Calculated properties

Ge6 Ta2 Ti1 (C222)
functional: PET-OMat-S (machine-learned potential)
lowest optical phonon at the zone centre (negative if imaginary): 85.99 cm⁻¹

C1 Hf3 N2 Nb1 (Imm2), -1% uniaxial strain along [001]
functional: optB88-vdW
density of states within about 0.2 eV of the Fermi level: 0.464 states/eV per atom

Mo3 Ni1 W2 (Cm)
functional: HISS
volume: 14.9 Å³ per atom

HfIrCu (Cmcm)
functional: SevenNet-0 (machine-learned potential)
volume: 16.2 Å³ per atom

Ga5 In2 P6 Sb1 (R3m), +1.5% biaxial strain in the (0001) plane
functional: GW (G₀W₀@r2SCAN)
calculated smallest direct gap: 0.856 eV

Mn2 S4 Ti1 (Cm)
functional: SOGGA
magnetic moment: 1.25 μB per atom

C2 Cr3 (Cmcm), +1.2% uniaxial strain along [010]
functional: HSE06
calculated band gap: 0.00 eV
experiment: unstrained C2 Cr3 (Pnma): band gap = 0 eV (metallic, no gap)

Cu1 Pt1 Sc1 Sn1 (F-43m)
functional: r²SCAN
formation energy: -0.71 eV per atom

beta-Be3N2, -1.5% biaxial strain in the (0001) plane
functional: HSE06
volume: 6.6 Å³ per atom
experiment: unstrained Be3N2 (Ia-3): volume = 6.75 Å³/atom (diffraction)

CoNi5 (P4/mmm), +1% biaxial strain in the (001) plane
functional: r²SCAN
volume: 10.6 Å³ per atom

As3 Nb4 P3 Ta2 (Cm)
functional: PET-OMAD-S (machine-learned potential)
lowest optical phonon at the zone centre (negative if imaginary): 102.5 cm⁻¹

C2 Cu2 N2 S1 Se1 (Pm)
functional: HLE16
electron effective mass: 2.01 electron masses

Sc2H2ClBr3 (P3m1)
functional: BEEF-vdW
calculated smallest direct gap: 2.717 eV

C1 Mg2 N1 Ti4 (P-3m1), -1% uniaxial strain along [0001]
functional: HSE06
density of states within about 0.2 eV of the Fermi level: 0.404 states/eV per atom

Al3 As4 Ga1 (R3m)
functional: WC
calculated band gap: 1.16 eV
experiment: Ga0.25Al0.75As (alloy, F-43m): band gap = 2.0 eV (300 K, indirect, Schottky barrier photoresponse)

Cd1 Co1 F5 (Immm), spins alternating (110) planes
functional: LDA
remark: doubtful: it includes the strain energy of another functional's geometry
energy relative to the ferromagnetic start: -92.25 meV per Co atom